DFT results

Within GW (G₀W₀@r²SCAN), orthorhombic perovskite ScAlO3 is found to have a theoretical E_gap of 7.70 eV.
Experimentally, CuInGeSe4 (tetragonal) has a band gap of 1.26 eV. CuInGeSe4 (space group I-4, No. 82) was studied in DD-r²SCANH with spin-orbit coupling, where its theoretical E_gap equals 1.68 eV.
Within r²SCAN0, Lu2HgTe4 (space group Fd-3m, No. 227) is found to have a theoretical E_gap of 0.72 eV.
Within hybrid DFT (HSE06), Ba3Sn2 (space group P43212, No. 96) is found to have a theoretical E_gap of 0.75 eV.
MnPtAl (space group P63/mmc, No. 194) was studied in DFT (r2SCAN), where its theoretical E_gap equals 0.00 eV.
Experimentally, Li4WO5 (P-1) has an optical gap of 4.12 eV (powder, absorption onset in UV-Vis diffuse reflectance). Li4WO5 (space group I4, No. 79) was studied in hybrid DFT (HSE06), where its theoretical E_gap equals 4.76 eV.
Within hybrid DFT (HSE06), InSiTe3 (space group P-31m, No. 162) is found to have a theoretical E_gap of 0.81 eV.
Within hybrid DFT (HSE06), Li2InAlSe4 (space group I-4) is found to have a theoretical E_gap of 3.19 eV.
PrFe2B2 (space group I4/mmm, No. 139) was studied in r²SCAN+rVV10 (remark: 4f levels left out), where its theoretical E_gap equals 0.00 eV.
MgMnTe2 (space group P-4m2, No. 115) was studied in hybrid DFT (HSE06), where its theoretical E_gap equals 3.25 eV.
When CuGaSe2 (I-42d) is measured, the band gap is 1.7 eV (chalcopyrite). chalcopyrite CuGaSe2 was studied in DFT (r2SCAN), where its theoretical E_gap equals 0.57 eV.
Experimentally, Y3GaO6 (Cmc21) has a band gap of 5.49 eV (powder, UV-visible absorption). Y3GaO6 (space group Cmc21, No. 36) was studied in evGW0, where its theoretical E_gap equals 6.27 eV.